Simulation summary

We ran AM05 on Ta2CrN3 (P-6m2) (at 4 GPa) and found that its density of states within about 0.2 eV of the Fermi level is 0.437 states/eV per atom.
When BaLiAgGeSe4 (I-4) is calculated with DFT-PBEsol (remark: without LO-TO splitting), the top optical phonon is 320 cm-1.
We ran EAM (force field) on hcp Re (P63/mmc) (+1% biaxial strain in the (11-20) plane) and found that its energy relative to the unstrained cell is 5.958 meV/atom and its mean in-plane stress, positive in tension is 6.488 GPa.
We ran PBE+U on Na3Mn2TaO6 (Fddd) and found that its largest spin moment on one atom is 4.590 μB.
We ran DFT-PBE on ordered Ta0.5Nb0.5C (R-3m) ((0001)-plane biaxial strain: +3%) and found that its density of states within about 0.2 eV of the Fermi level is 0.363 states/eV per atom, its mean Fermi velocity is 7.075 10⁵ m/s, its energy relative to the unstrained cell is 35.86 meV/atom and its mean in-plane stress, positive in tension is 16.30 GPa.
We ran MACE-MPA-0 (machine-learned potential) on PdTiGe2 (Pmm2) (remark: doubtful: it relaxed to a cell whose proportions differ from the given one's by over 8%; without LO-TO splitting) and found that its top optical phonon is 239 cm-1.
We ran DFT-PBEsol on LaSc2S4Br (P4/mmm) and found that its elastic Debye temperature is 241.6 K.
When a 2D sheet of WSSe is calculated with DFT-PBEsol (remark: doubtful), the electron affinity is 3.3 eV.
We ran DFT-PBE on InGaAlSb3 (P3m1) ((0001)-plane biaxial strain: +1%) (remark: without LO-TO splitting) and found that its top optical phonon is 299 cm-1.
When FeCoNi (Amm2) ((001)-plane biaxial strain: +1.5%) is calculated with DFT-PBEsol, the longest distance from Ni to its first shell of neighbours is 2.503 Å and the strain normal to the (001) plane is -1.259 %.
When rutile-type ZrO2 (P42/mnm) ((001)-plane biaxial strain: +2.4%) is calculated with rigid-ion Morse (force field) (remark: without LO-TO splitting), the top optical phonon is 867 cm-1. As measured, unstrained ZrO2 (monoclinic, P21/c) has a highest zone-centre phonon of 757 cm⁻¹ (highest Raman-active mode, Raman spectroscopy).
We ran DFT-PBEsol on K2Na2OI2 (I4/mmm) (+3.6% shear, axes [100] and [001]) and found that its energy relative to the unstrained cell is 0.632 meV/atom and its shear stress is 0.186 GPa.
We ran DFT-r2SCAN on Ta (Im-3m) (at p = 12 GPa) and found that its volume is 17 Å³/atom. Measurements on Ta (Im-3m) at ambient pressure find a volume of 18.06 Å³/atom (diffraction).
We ran DFT-PBE on TiGe3O8 (Cmmm) and found that its volume is 10 Å³/atom.
When ZrSiC2 (P63mc) is calculated with MACE-MPA-0 (machine-learned potential) (remark: without LO-TO splitting), the top optical phonon is 659 cm-1.
We ran PBE+U on GdMnCu4Pb (Pnma) and found that its energy of formation is 0.0 eV/atom.